Calculated properties

[r²SCAN] Tl2ZrSe3 (space group P21/m): computed lowest direct bandgap = 0.747 eV
[sX-LDA] Ca3N2 (space group R-3c): computed lowest direct bandgap = 1.334 eV [expt.: Ca3N2 (α, anti-bixbyite, Ia-3): band gap 1.55 eV]
[HISS] Ba2BiI(11-20) surface (space group R-3m), 12.6 Å film: computed lowest direct bandgap = 1.237 eV
[HSE] InGaTe3(100) surface (space group C2), 6.4 Å film: computed lowest direct bandgap = 1.193 eV
[r²SCAN] Ta2SnO6 (space group C2/m): computed lowest direct bandgap = 2.970 eV
[GGA-PBEsol] HfTeH2 (space group R3m), (11-20) surface, 10.6 Å film: computed lowest direct bandgap = 0.866 eV
[r2SCAN+rVV10+SOC] Li2TeI6 (space group R-3): computed lowest direct bandgap = 1.714 eV
[GGA-PBEsol] beta-CsBiS2(001) surface, 10.8 Å film: computed lowest direct bandgap = 1.754 eV [expt.: bulk CsBiS2 (β, CsSbS2 type, P21/c): band gap 1.43 eV]
[GGA-PBEsol] SrCa8Bi6 (space group R-3): computed lowest direct bandgap = 0.443 eV
[HSE] YMoN3 (space group Pmc21), (010) surface, 11.8 Å film: computed lowest direct bandgap = 2.401 eV
[r2SCAN+D3(BJ)] KGeF2Cl(010) surface (space group P21/m), 8.8 Å film: computed lowest direct bandgap = 4.122 eV
[rVV10] GeAs2Te4 (space group R-3m), atomically thin sheet, 1 layer: computed lowest direct bandgap = 0.658 eV
[HSE] CaTi2WO8(110) surface (space group C2/m), 14.1 Å film: computed lowest direct bandgap = 3.775 eV
[r²SCAN] In2GeSTe2(11-20) surface (space group P3m1), 6.2 Å film: computed lowest direct bandgap = 0.433 eV
[HSE] InAl3P3As(010) surface (space group Cm), 4.0 Å film: computed lowest direct bandgap = 2.958 eV
[TASK] La2WO6 (space group Pmn21), (010) surface, 8.8 Å film: computed lowest direct bandgap = 4.041 eV
[vdW-DF-cx] Ba2Bi2S5 (space group C2/m): computed lowest direct bandgap = 1.464 eV
[r²SCAN] YZnAsO(11-20) surface (space group R-3m), 5.9 Å film: computed lowest direct bandgap = 1.446 eV [expt.: bulk YZnAsO (P4/nmm): band gap 1.9 eV (optical)]
[r²SCAN] Th2NBiO(100) surface (space group I-4m2), 4.1 Å film: computed lowest direct bandgap = 0.533 eV
[HSEsol] BaSrAgBi (space group F-43m), (110) surface, 8.6 Å film (remark: doubtful): computed lowest direct bandgap = 0.455 eV
[r²SCAN] LuCuSi (space group P63/mmc), (11-20) surface, 4.1 Å film: computed lowest direct bandgap = 0.624 eV
[HSE] Na5Cl4Br (space group C2/m), (010) surface, 4.0 Å film: computed lowest direct bandgap = 5.466 eV
[r2SCAN+rVV10] Be2SnSiP4 (space group I-4): computed lowest direct bandgap = 1.492 eV
[HSEsol] KRhSe2(11-20) surface (space group P-3m1), 9.6 Å film: computed lowest direct bandgap = 1.011 eV